{"formula": "Fe2Mn", "sg": "Cmcm, No. 63", "xc": "DFT-r2SCAN", "remark": "the magnetic order is undecided", "largest atomic moment [μB]": 3.61, "magnetisation [T]": 2.78, "size of the spin polarisation at Fermi level [%]": 52}
{"formula": "S4Sc3", "sg": "Cmmm, No. 65", "xc": "DFT-r2SCAN", "net moment [μB per atom]": 0.00}
{"formula": "Ti2N2F", "sg": "I4/mmm", "xc": "DFT-r2SCAN", "logarithmic mean energy of the phonons that couple in r2SCAN [meV]": 38.7, "London penetration depth without defects in r2SCAN [nm]": 57, "coherence length without defects in r2SCAN [nm]": 56, "spread of the superconducting gap over the Fermi surface in r2SCAN [%]": 71, "product of λ and the phonons' mean square energy in r2SCAN [meV²]": 1233}
{"formula": "AlCdSbTe", "sg": "R3m, No. 160", "xc": "r2SCAN's bands and phonons, by Fröhlich's formula", "Fröhlich coupling α of the more strongly coupled carrier, with r2SCAN's phonons": 0.4}
{"formula": "LaN2", "sg": "C2/c, No. 15", "xc": "r2SCAN+rVV10", "density [g/cm³]": 6.39, "energy above competing phases [meV/atom]": -51, "cohesive energy [eV/atom]": 5.74, "states at Fermi level [per eV per atom]": 0.50}
{"formula": "K2NaAs", "sg": "P63/mmc", "xc": "r2SCAN+rVV10", "computed band gap [eV]": 0.62}
{"formula": "FeO6Sr2Ta", "sg": "P21/c, No. 14", "xc": "UppASD on a fit to orders in HSE06", "Néel temperature that the spin dynamics takes [K]": 36}
{"formula": "Bi2ClLaO4", "sg": "P21/c, No. 14", "xc": "DD-r2SCANH with spin-orbit coupling", "computed band gap [eV]": 3.94, "measured": "band gap 2.79 eV (powder, optical absorption edge)"}
{"formula": "CaCu5-type lanthanum pentanickel", "sg": "P6/mmm, No. 191", "xc": "DFT-r2SCAN", "net moment [μB per atom]": 0.30}
{"formula": "K2Ca3Br8", "sg": "C2/m", "case": "start: HSE06", "xc": "GW (G0W0@HSE06)", "computed band gap [eV]": 7.73}
{"formula": "AgAs2In3S2", "sg": "P-4m2, No. 115", "xc": "r2SCAN+rVV10", "density [g/cm³]": 5.29, "energy above competing phases [meV/atom]": 42, "cohesive energy [eV/atom]": 3.36}
{"formula": "AuCd-type IrMo", "xc": "r2SCAN+DMFT at 600 K with a fixed double counting", "magnetic ions' share of the states at the poorer edge of the gap by DMFT, taken as 0 if there is no gap or a wide band sets it [%]": 0.00}
{"formula": "rock-salt scandium bismuthide", "xc": "the RPA on the bulk modulus (on r2SCAN's orbitals)", "bulk modulus by the RPA [GPa]": 66.7}
{"formula": "α-gallium oxide", "xc": "DFT-r2SCAN", "energy of formation [eV per atom]": -2.07, "measured": "Ga2O3 (C2/m): formation enthalpy -1100 kJ/mol, or -2.2 eV/atom (298 K)"}
{"formula": "Sc5AlSe4", "sg": "I4/m", "xc": "DFT-r2SCAN", "shear modulus [GPa]": 50, "Young's modulus [GPa]": 124}
{"formula": "Fe9Ge2Zn", "sg": "P-3m1, No. 164", "xc": "DFT-r2SCAN", "largest atomic moment [μB]": 2.81, "magnetisation [T]": 1.82, "size of the spin polarisation at Fermi level [%]": 58, "lead of parallel spins over the best other order [meV per magnetic atom]": 49}
{"formula": "Ta2WRu", "sg": "Fm-3m", "xc": "the RPA on formation and cohesion (on r2SCAN's orbitals)", "cohesive energy by the RPA [eV per atom]": 8.08, "formation energy by the RPA [eV per atom]": -0.294}
{"formula": "GaAsSe", "sg": "Pnma", "case": "light: 638, lifetime: 1, gap: G0W0, bands: semilocal", "xc": "G0W0@r2SCAN, with r2SCAN's spin-orbit correction", "computed band gap in the cell [eV]": 2.11}
{"formula": "scandium thiophosphate (ScPS4)", "sg": "I-4, No. 82", "xc": "r2SCAN+rVV10", "density [g/cm³]": 2.44, "cohesive energy [eV/atom]": 4.27}
{"formula": "Sb3Se4", "sg": "C2/m, No. 12", "xc": "optB86b-vdW", "energy of formation [eV per atom]": -0.18}
{"formula": "boron trichloride (BCl3)", "sg": "P63/m, No. 176", "xc": "HSE06+D3", "computed band gap [eV]": 6.02}
{"formula": "hafnium(IV) nitride (Hf3N4)", "sg": "Pnma, No. 62", "xc": "r2SCAN+rVV10", "density [g/cm³]": 12.32, "cohesive energy [eV/atom]": 7.49, "measured": "Hf3N4 (cubic (c-Hf3N4), I-43d): density 13.06 g/cm³"}
{"formula": "Ca3Ni2O7", "sg": "Cmc21, No. 36", "xc": "DFT-r2SCAN", "volume [Å³ per atom]": 10.8}
{"formula": "SiC4H8Br4", "sg": "P21/m", "xc": "DFT-r2SCAN", "energy of formation [eV per atom]": -0.35}
{"formula": "Mn3Pt (20-21)", "sg": "P63/mmc, No. 194", "xc": "DFT-r2SCAN", "work function [eV]": 4.23}
{"formula": "C3OsTh3", "sg": "Cmcm, No. 63", "xc": "DFT-r2SCAN", "energy of formation [eV per atom]": -0.38}
{"formula": "CoSn8", "sg": "P-62m", "xc": "DFT-r2SCAN", "density [g/cm³]": 7.38, "energy above competing phases [meV/atom]": 177, "cohesive energy [eV/atom]": 3.25, "states at Fermi level [per eV per atom]": 0.53}
{"formula": "Al3Mn", "sg": "P-1, No. 2", "xc": "DFT-r2SCAN", "density [g/cm³]": 3.75, "energy above competing phases [meV/atom]": 90, "cohesive energy [eV/atom]": 3.63, "states at Fermi level [per eV per atom]": 0.35, "measured": "Al3Mn (phase not stated): density 3.896 g/cm³ (X-ray)"}
{"formula": "S4SnSr2", "sg": "Ama2, No. 40", "xc": "DFT-HSE06", "computed least direct gap [eV]": 3.62}
{"formula": "HfZr3C4", "sg": "Pm-3m", "xc": "DFT-r2SCAN", "energy of formation [eV per atom]": -1.02}
{"formula": "Ti2SiC", "sg": "P63/mmc", "xc": "DFT-r2SCAN", "net moment [μB per atom]": 0.00}
{"formula": "zinc telluride (ZnTe)", "xc": "r2SCAN+rVV10", "bulk modulus [GPa]": 52, "measured": "bulk modulus 51 GPa (cubic ZnS type, mean cation polyhedral modulus, equals crystal's by symmetry)"}